Crystal	Space group	Case	experimental value	Method	Remark	Result
Al4P2AsSb	Pmm2	at 0.5 GPa	-	r2SCAN	-	calculated smallest valence-to-conduction band gap at the same k-point 1.002 eV
Rb2Li2ZnCdSe4	C222	on the lattice of Rb2Li2MgZnSe4	-	r²SCAN+D3(BJ)-ATM	without LO-TO splitting	highest-frequency Γ mode without LO–TO splitting 383 cm-1
tetragonal ScPtAu	No. 107	-	-	r2SCAN	-	a-axis length 3.477 Å; cell length c 8.780 Å; ρ 13.68 g/cm³; average nearest-neighbor distance 2.800 Å
monoclinic AgCdI₃	No. 12	-	-	PBEsol	-	ρ 5.781 g/cm³; average nearest-neighbor distance 2.805 Å; a-axis length 18.65 Å; b-axis lattice constant 4.368 Å; cell length c 8.662 Å; angle β between the conventional lattice vectors a and c 101.9 degrees
Pb3ZnSe2Te2	R-3m	on the lattice of Pb3CdSe2Te2	-	r2SCAN	-	calculated smallest valence-to-conduction band gap at the same k-point 0.744 eV
rhombohedral FrPtF₆	No. 166	-	-	PBEsol	doubtful	atomic volume 19.3 Å^3/atom
tetragonal V₃Cr	No. 123	-	-	PET-OMat-S (machine-learned potential)	-	min. optical phonon freq. at Γ (imag. as negative) 142.7 cm-1
Mo2SeTe3	Pm	-	-	HSE06+D3(BJ)	-	min. optical phonon freq. at Γ (imag. as negative) 108.5 cm-1
TiMo2Ru	I4/mmm	-	-	r²SCAN+SOC	-	N(E) within ~0.2 eV of EF 0.438 states/eV per atom
cubic Fr₂TlGaCl₆	No. 225	-	-	PBEsol	-	min. optical phonon freq. at Γ (imag. as negative) 28.08 cm-1; one-third of the trace of the high-frequency dielectric tensor 3.718; isotropically averaged refractive index n(λ → ∞) 1.928; double refraction (ne − no) 0.000
monoclinic nitrogen	No. 15	-1% uniaxial deformation along [001]	N2 (Pa-3): optical gap 8.5 eV (film, 6 K, VUV absorption)	HSE06+D3(BJ)	-	calculated bandgap energy 9.54 eV
rhombohedral Li₄BaSb₂	No. 166	-	-	PET-OMAD-S (machine-learned potential)	-	min. optical phonon freq. at Γ (imag. as negative) 61.03 cm-1
orthorhombic VIr₃	No. 59	-	-	BLYP	doubtful: it includes the strain energy of another functional's geometry	relative energy E_rel (reference: P63/mmc structure) 48.62 meV/atom
α-Sr2VO4	I4/mmm	+3% biaxial strain in the (001) plane, other dimensions held	-	PBEsol	-	N(E) within ~0.2 eV of EF 0.425 states/eV per atom; spin polarization near the Fermi level 84.76 %; maximum local spin moment 0.651 Bohr magnetons; total energy per atom referenced to zero strain 23.25 meV/atom; ⟨σ∥⟩ (tension positive) 8.564 GPa
tetragonal ZrNb₂W₃	No. 123	-	-	PBEsol	-	elastic stiffness c33 308.8 GPa; elastic stiffness c44 55.54 GPa; Poisson's ratio (Hill) 0.368; polycrystalline longitudinal elastic wave velocity vl 4.710 km s⁻¹; speed of sound (shear waves, polycrystal) 2.150 km s⁻¹; Debye temperature (elastic) 280.3 K
rhombohedral BiGa₃S₂Te₄	No. 160	-	-	HSE06+D3(BJ)	-	calculated bandgap energy 0.00 eV
tetragonal KAuSe₂	No. 127	under biaxial strain of -2% in the (100) plane	-	HSE06	-	calculated smallest valence-to-conduction band gap at the same k-point 2.036 eV; total energy per atom referenced to zero strain 4.581 meV/atom; ⟨σ∥⟩ (tension positive) -1.307 GPa
tetragonal BaLaTi₂O₅	No. 123	-	-	PBEsol+SOC	-	N(E) within ~0.2 eV of EF 0.376 states/eV per atom
hexagonal IrSi₂	No. 189	fixed IrGa₂ cell	-	SG4	-	N(E) within ~0.2 eV of EF 0.587 states/eV per atom
InGaV2O8	C2/m	-	-	HSE06	-	me* 2.73 m0
Nb3Mo3Pt2	R32	-	-	PBEsol	-	bulk modulus K 252 GPa
orthorhombic indium vanadate	No. 63	-	-	SCAN	-	calculated bandgap energy 3.48 eV
trigonal ordered Ge₀.₂₅Si₀.₇₅	No. 156	at 8 GPa	-	r2SCAN	-	atomic volume 19.2 Å^3/atom
monoclinic Tl₂Pb₂S₃	No. 12	under biaxial strain of +2% in the (001) plane	-	HSE06	-	calculated bandgap energy 0.88 eV